{"formula": "Zr₂V₂C₃Si", "sg": "Imm2, no. 44", "xc": "BEEF-vdW", "density of states within about 0.2 eV of the Fermi level [states/eV per atom]": 0.469}
{"formula": "NiZnGa", "sg": "P4₂/mmc, no. 131", "xc": "LDA", "density of states within about 0.2 eV of the Fermi level [states/eV per atom]": 0.373}
{"formula": "Co₂Ni₃Ag", "sg": "P4/mmm, no. 123", "case": "(001) plane strained biaxially by -0.75%", "xc": "PBEsol", "density of states within about 0.2 eV of the Fermi level [states/eV per atom]": 0.999, "spin polarisation near the Fermi level [%]": -70.28, "largest spin moment on one atom [μB]": 1.733, "energy relative to the unstrained cell [meV/atom]": 0.866, "mean in-plane stress, positive in tension [GPa]": -1.798}
{"formula": "Zr3SiSe", "sg": "Cmcm", "xc": "PBEsol", "density of states within about 0.2 eV of the Fermi level [states/eV per atom]": 0.584}
{"formula": "body-centered cubic molybdenum", "case": "(110) plane strained biaxially by -1.6%", "measured": "Mo (Im-3m): product of resistivity and mean free path 7.7 10⁻¹⁶ Ω m² (film, 295 K, by Fuchs' model, Fuchs-Sondheimer fit of resistivity against thickness); unstrained Mo (Im-3m): plasma energy 5.78 eV (from infrared Drude fit, optical)", "xc": "WC", "density of states within about 0.2 eV of the Fermi level [states/eV per atom]": 0.634, "mean Fermi velocity [10⁵ m/s]": 7.935, "Drude plasma energy (mean over directions) [eV]": 8.815, "resistivity times mean free path, ρλ (mean over directions) [10⁻¹⁶ Ω m²]": 5.875}
{"formula": "Ca2Si3", "sg": "C2/m", "xc": "PBEsol", "remark": "doubtful", "density of states within about 0.2 eV of the Fermi level [states/eV per atom]": 0.434}
{"formula": "AuInAg2", "sg": "P4/mmm", "xc": "LDA", "density of states within about 0.2 eV of the Fermi level [states/eV per atom]": 0.274}
{"formula": "Mo₃P (trimolybdenum phosphide)", "sg": "Pm-3n, no. 223", "xc": "r2SCAN", "remark": "doubtful", "density of states within about 0.2 eV of the Fermi level [states/eV per atom]": 0.512}
{"formula": "ZrTa2Mo", "sg": "P4/mmm", "xc": "HSE06", "density of states within about 0.2 eV of the Fermi level [states/eV per atom]": 0.919, "mean Fermi velocity [10⁵ m/s]": 4.212}
{"formula": "HfNb₂MoO₆", "sg": "R3, no. 146", "case": "at the lattice parameters of HfV₂MoO₆", "xc": "r2SCAN", "remark": "doubtful: the cells may be in different spin or electronic states, so their differences needn't come from the stated change", "density of states within about 0.2 eV of the Fermi level [states/eV per atom]": 0.520}
{"formula": "Ti₃BC₃", "sg": "P4/mmm, no. 123", "xc": "MS-B86bl", "density of states within about 0.2 eV of the Fermi level [states/eV per atom]": 0.240}
{"formula": "Pt₂Te", "sg": "P6₃/mmc, no. 194", "case": "uniaxial strain ε = +3% along [1-100]", "xc": "vdW-DF-cx", "density of states within about 0.2 eV of the Fermi level [states/eV per atom]": 0.505}
{"formula": "Ti₂TaW₅", "sg": "C2/m, no. 12", "case": "(001) in-plane biaxial strain of +4.5%, no out-of-plane cell relaxation", "xc": "LDA", "density of states within about 0.2 eV of the Fermi level [states/eV per atom]": 0.959}
{"formula": "VB₃", "sg": "R-3m, no. 166", "case": "at the lattice parameters of WB₃", "xc": "optB88-vdW", "density of states within about 0.2 eV of the Fermi level [states/eV per atom]": 0.506}
{"formula": "Ga₃NPSb", "sg": "P3m1, no. 156", "case": "at 6 GPa", "xc": "LDA", "remark": "doubtful", "density of states within about 0.2 eV of the Fermi level [states/eV per atom]": 0.202}
{"formula": "Ga₂Al₃N₃P₂", "sg": "R3m, no. 160", "case": "at 7.5 GPa", "xc": "r2SCAN+SOC", "density of states within about 0.2 eV of the Fermi level [states/eV per atom]": 0.072}
{"formula": "Hf₃Se₄Te₂", "sg": "C2/m, no. 12", "case": "(100) plane strained biaxially by -1.5%", "xc": "HSE06+D3(BJ)", "density of states within about 0.2 eV of the Fermi level [states/eV per atom]": 0.045, "energy relative to the unstrained cell [meV/atom]": 3.697, "mean in-plane stress, positive in tension [GPa]": -1.549}
{"formula": "Re₃S₅Te", "sg": "Cm, no. 8", "xc": "HSE06+D3(BJ)", "density of states within about 0.2 eV of the Fermi level [states/eV per atom]": 0.356}
{"formula": "LiTiTe₂", "sg": "P-3m1, no. 164", "case": "at the lattice parameters of LiScTe₂", "xc": "GAM", "density of states within about 0.2 eV of the Fermi level [states/eV per atom]": 0.697, "mean Fermi velocity [10⁵ m/s]": 0.977, "spin polarisation near the Fermi level [%]": 99.89, "largest spin moment on one atom [μB]": 1.053}
{"formula": "MoSi₂C₃", "sg": "P3m1, no. 156", "xc": "r2SCAN", "density of states within about 0.2 eV of the Fermi level [states/eV per atom]": 0.218}
{"formula": "TiPt₄Al", "sg": "Cmmm, no. 65", "case": "(001) plane strained biaxially by +3%", "xc": "WC", "density of states within about 0.2 eV of the Fermi level [states/eV per atom]": 0.426}
{"formula": "CeSeH", "sg": "P6₃/mmc, no. 194", "xc": "PBEsol+SOC", "density of states within about 0.2 eV of the Fermi level [states/eV per atom]": 2.202, "largest spin moment on one atom [μB]": 0.832, "largest orbital moment on one atom, in size [μB]": 0.783}
{"formula": "Nb₃W₅", "sg": "Im-3m, no. 229", "xc": "HSE06", "density of states within about 0.2 eV of the Fermi level [states/eV per atom]": 0.426}
{"formula": "ordered Sn₀.₅Ge₀.₂Si₀.₃", "sg": "Imm2, no. 44", "xc": "r2SCAN", "density of states within about 0.2 eV of the Fermi level [states/eV per atom]": 0.076}
{"formula": "D022 TaPt₃", "xc": "HSE06", "density of states within about 0.2 eV of the Fermi level [states/eV per atom]": 0.268, "mean Fermi velocity [10⁵ m/s]": 7.113, "shear modulus (Hill average) [GPa]": 125.1, "Young's modulus (Hill average) [GPa]": 328.7, "elastic constant C11 [GPa]": 401.2, "elastic constant C12 [GPa]": 245.2}
{"formula": "Zr₂AgCd", "sg": "P4/mmm, no. 123", "xc": "LDA (VWN)", "density of states within about 0.2 eV of the Fermi level [states/eV per atom]": 1.035, "mean Fermi velocity [10⁵ m/s]": 3.951}
{"formula": "TiTa₂W₃", "sg": "Cmm2, no. 35", "xc": "HISS+SOC", "density of states within about 0.2 eV of the Fermi level [states/eV per atom]": 0.660}
{"formula": "Ca3Ag2Al", "sg": "P4/mmm", "xc": "HSE06", "density of states within about 0.2 eV of the Fermi level [states/eV per atom]": 0.557}
{"formula": "CaAu2Si2", "sg": "I4/mmm", "xc": "r2SCAN", "density of states within about 0.2 eV of the Fermi level [states/eV per atom]": 0.259, "Drude plasma energy (mean over directions) [eV]": 5.696, "Drude plasma energy (in the basal plane) [eV]": 5.455, "Drude plasma energy (along c) [eV]": 6.151, "resistivity times mean free path, ρλ (mean over directions) [10⁻¹⁶ Ω m²]": 15.06, "resistivity times mean free path, ρλ (in the basal plane) [10⁻¹⁶ Ω m²]": 16.43}
{"formula": "CaZnIn", "sg": "I4/mmm", "xc": "WC", "density of states within about 0.2 eV of the Fermi level [states/eV per atom]": 0.486}
{"formula": "Mg3In2", "sg": "P-3m1", "xc": "PBEsol", "remark": "doubtful", "density of states within about 0.2 eV of the Fermi level [states/eV per atom]": 0.383}
{"formula": "LaRu₂Si₂B", "sg": "P4/mmm, no. 123", "case": "at the lattice parameters of LaRu₂Al₂B", "xc": "BEEF-vdW", "density of states within about 0.2 eV of the Fermi level [states/eV per atom]": 0.502}